Calculated properties

- TlInIBr (space group P4mm): DFT-PBE volume 36.3 Å³ per atom
- Ta2HfC3 (space group P-3m1, trigonal): WC density of states within about 0.4 eV of the Fermi level 0.286 states/eV per atom
- NiTiSi2, (100)-cut slab, about 8 Å thick, orientation given in the ordered crystal's axes, with hafnium in place of the outermost titanium: DFT-PBEsol density of states within about 0.2 eV of the Fermi level 0.376 states/eV per atom
- wurtzite GaAs (space group P63mc), (10-10) surface, 6.9 Å film: DFT-PBE calculated smallest direct gap 1.301 eV [expt.: bulk GaAs (sphalerite, F-43m): band gap 1.43 eV (at Γ)]
- MoTiSe2Te2 (space group P3m1, trigonal), V_Te^0 center (next to 3 Ti), 24-atom cell, μ_i = μ_i(pure element): DFT-r2SCAN (remark: doubtful: it includes the strain energy of another functional's geometry) defect formation energy 0.53 eV
- ilmenite-type lithium metatantalate (space group R-3, rhombohedral): PET-OMat-S (machine-learned potential) volume 11.5 Å³ per atom [expt.: LiTaO3 (R3c): volume 10.56 Å³/atom (diffraction)]
- Ba3ZrTi2O9 (space group Amm2), neutral Zr-on-Ti antisite, 30-atom cell: DFT-HSE06 calculated widest gap near the Fermi level 3.936 eV, calculated gap between filled and empty levels 3.936 eV
- Zn2CdS3 (space group P3m1, trigonal), As_S center (next to 1 Cd and 3 Zn), with 8.33% arsenic: DFT-PBE lattice constant a 3.952 Å, lattice constant c 9.892 Å, mean distance from the doped site to its 4 nearest neighbours 2.497 Å, change in volume per atom 1.096 %
- CuAl2-type FeZr2, Co_Fe center, 1 out of 8: r2SCAN+rVV10 density of states within about 0.4 eV of the Fermi level 0.955 states/eV per atom
- ordered Na0.75Li0.25S (space group P-6m2, hexagonal): SevenNet-l3i5 (machine-learned potential) energy of formation -0.85 eV per atom
- tetragonal lead titanium oxide (space group P4mm, tetragonal), Ta_Ti center, with 25% tantalum: DFT-PBE (remark: doubtful) net spin moment of the cell 0.156 μB, largest spin moment on one atom 0.049 μB
- ZnBaOSe (space group Pm, monoclinic): DFT-r2SCAN hole mass (harmonic mean over directions) 0.649 m_e
- SnS (space group Pnma), (010) surface, 4.0 Å film: DFT-HSE06 ionization potential 5.54 eV [expt.: SnS (Pnma): ionisation energy 4.71 eV (single crystal, 300 K, XPS)]
- W2Co2BAs (space group Pmn21): DFT (LDA) density of states within about 0.4 eV of the Fermi level 0.668 states/eV per atom
- ordered Hf0.75Zr0.25Se2 (space group P-3m1, trigonal), I_Se center (site 1 of 4), with 4.17% iodine: PBE+D3(BJ) (remark: doubtful: the moment doesn't fit the electron count, so bands are partly filled on this k-mesh) net spin moment of the cell 0.506 μB, largest spin moment on one atom 0.087 μB
- CsKPdBr4 (space group Pmmm), neutral Pd vacancy, 28-atom cell, from the pure elements: DFT-PBE defect formation energy 2.61 eV